formula & space group & system & method & remark & result & experimental value \\
\hline
CsAgO (cesium silver oxide) & I4/mmm & +1% biaxial strain in the (001) plane & PET-MAD-S 1.6 (machine-learned potential) & - & energy relative to the unstrained cell 0.766 meV/atom; mean in-plane stress, positive in tension 0.434 GPa & - \\
ordered Hg$_{0.25}$Cd$_{0.75}$S$_{0.75}$Se$_{0.25}$ & P3m1 & - & SevenNet-0 (machine-learned potential) & - & elastic constant C44 11.15 GPa; Poisson's ratio (Hill average) 0.374; longitudinal speed of sound in a polycrystal 3.487 km/s; transverse speed of sound in a polycrystal 1.563 km/s; elastic Debye temperature 174.3 K & - \\
RuIr$_{3}$O$_{8}$ (ruthenium iridium oxide) & R$\bar{3}$ & +2% biaxial strain in the (11-20) plane & GGA-PBE & - & lattice constant c 8.685 Å; density 10.97 g/cm³; mean distance to the nearest neighbour 2.011 Å; shortest distance from O to its first shell of neighbours 1.990 Å; longest distance from O to its first shell of neighbours 2.056 Å; strain normal to the (11-20) plane -1.479 % & - \\
Ti-Ru-Ir-Al compound TiRuIrAl & P4mm & +3.6% biaxial strain in the (110) plane & MACE-MPA-0 (machine-learned potential) & - & volume 14.8 Å³/atom & - \\
Ga2AlAs2Bi & I-4m2 & - & PBE+D3 & - & formation energy -0.24 eV/atom & - \\
ordered Ta$_{0.5}$Nb$_{0.5}$O$_{2}$ & Pmmm & at 6 GPa & r²SCAN & - & volume 11.5 Å³/atom & - \\
AlP$_{3}$N$_{4}$ & Imm2 & - & PBE+D3(BJ) & - & volume 10.0 Å³/atom & - \\
ordered Sc$_{0.5}$In$_{0.25}$Al$_{0.25}$N & P2/m & - & MACE-MPA-0 (machine-learned potential) & - & shear modulus (Hill average) 124.3 GPa; Young's modulus (Hill average) 311.1 GPa; Poisson's ratio (Hill average) 0.251; longitudinal speed of sound in a polycrystal 8.314 km/s; transverse speed of sound in a polycrystal 4.794 km/s; elastic Debye temperature 711.7 K & - \\
C$_{7}$Sn & Cm & - & MACE-MPA-0 (machine-learned potential) & - & lowest optical phonon at the zone centre (negative if imaginary) 84.61 cm⁻¹ & - \\
magnesium metagermanate & Cm & - & MACE-MPA-0 (machine-learned potential) & - & formation energy -2.09 eV/atom & MgGeO3 (phase not stated): formation enthalpy -1208.3 kJ/mol (298 K) \\
ordered W$_{0.2}$Mo$_{0.8}$C & Amm2 & +1.6% biaxial strain in the (001) plane & GGA-PBEsol & - & density of states within about 0.2 eV of the Fermi level 0.206 states/eV per atom; energy relative to the unstrained cell 13.17 meV/atom; mean in-plane stress, positive in tension 12.77 GPa & - \\
B20 RuGe & P213 & at 8 GPa & r²SCAN & - & melting point 1883 K & RuGe (P213) at ambient pressure: melting point 1778 K (differential thermal analysis) \\
Hf$_{2}$ZrS$_{6}$ (hafnium zirconium sulfide) & R$\bar{3}$ & +1.5% biaxial strain in the (0001) plane & PBE+D3(BJ) & - & mean electron effective mass 0.66 m_e & - \\
CsYCdSe$_{3}$ (cesium yttrium cadmium selenide) & Cmcm & -2% biaxial strain in the (010) plane & GGA-PBE & - & lattice constant a 4.216 Å; lattice constant b 16.56 Å; lattice constant c 10.98 Å; density 4.947 g/cm³; mean distance to the nearest neighbour 2.854 Å; shortest distance from Cd to its first shell of neighbours 2.608 Å & CsYCdSe3 (Cmcm): a = 4.239, b = 15.819, c = 11.064 Å (153 K, diffraction, on the paper's own axes); unstrained CsYCdSe3 (orthorhombic, Cmcm): density 5.114 g/cm³ (153 K, calculated from X-ray cell) \\
Cd3Sb2 & Pn-3m & - & GGA-PBEsol & - & bulk modulus 43 GPa & - \\
CuGaSSe & Cc & -1.2% biaxial strain in the (100) plane & RPBE & - & mean electron effective mass 0.09 m_e & - \\
CaSn$_{2}$ZnO$_{4}$ (calcium tin zinc oxide) & P4mm & - & rVV10 & - & theoretical band gap 1.31 eV & - \\
Ga$_{5}$AlAs$_{5}$P & P3m1 & - & GFN1-xTB (tight binding) & without LO-TO splitting & highest zone-center phonon frequency 331 cm-1 & - \\
GeSi$_{2}$O$_{6}$ & C2 & - & PBE0@PBE & - & theoretical smallest direct gap 7.465 eV & - \\
Y2Sc3Al2N7 & R3m & - & GGA-PBEsol & - & volume 11.2 Å³/atom & - \\
GeSn2N4 & I-42d & - & GGA-PBE & - & volume 13.9 Å³/atom & - \\
CuAu-ordered Ga$_{0.5}$Al$_{0.5}$N & - & - & LDA & - & lowest optical phonon at the zone centre (negative if imaginary) 253.8 cm⁻¹ & - \\
VCr$_{2}$MoN$_{4}$ (vanadium chromium molybdenum nitride) & Pmm2 & - & SevenNet-0 (machine-learned potential) & - & shear modulus (Hill average) 85.22 GPa; Young's modulus (Hill average) 236.2 GPa; Poisson's ratio (Hill average) 0.386; longitudinal speed of sound in a polycrystal 8.114 km/s; transverse speed of sound in a polycrystal 3.494 km/s; elastic Debye temperature 562.4 K & - \\
Mn$_{2}$OSe & R$\bar{3}$m & - & GGA-PBE & doubtful & density of states within about 0.2 eV of the Fermi level 0.028 states/eV per atom & - \\
KLaZr2O6 & Pmm2 & - & r²SCAN & doubtful & hole mass (harmonic mean over directions) 2.071 m_e & - \\
ordered PbS$_{0.5}$Se$_{0.5}$ & P4/mmm & -1.2% biaxial strain in the (001) plane & GGA-PBE & - & strain normal to the (001) plane 0.305 % & - \\
argutite (germanium dioxide) & - & +1.6% uniaxial strain along [100] & PET-MAD-S 1.6 (machine-learned potential) & - & energy relative to the unstrained cell 1.617 meV/atom; uniaxial stress, positive in tension 3.352 GPa & - \\
monoclinic hafnium oxide & - & -2.25% biaxial strain in the (001) plane & GGA-PBEsol & - & volume 11.0 Å³/atom & unstrained HfO2 (P21/c): volume 11.53 Å³/atom (diffraction) \\
MgCuSn2H6 & Amm2 & - & GGA-PBE & - & density of states within about 0.2 eV of the Fermi level 0.129 states/eV per atom & - \\
Ni-Mn compound NiMn & P$\bar{6}$m2 & - & r²SCAN+rVV10 & not the ground state; doubtful & volume 10.3 Å³/atom & NiMn (P4/mmm): volume 11.89 Å³/atom (diffraction) \\
BiFeS$_{3}$ (bismuth iron sulfide) & R3m & - & SevenNet-0 (machine-learned potential) & - & volume 19.1 Å³/atom & - \\
PbSi$_{2}$N$_{4}$ & Cc & - & MACE-MPA-0 (machine-learned potential) & - & lowest optical phonon at the zone centre (negative if imaginary) 61.38 cm⁻¹ & - \\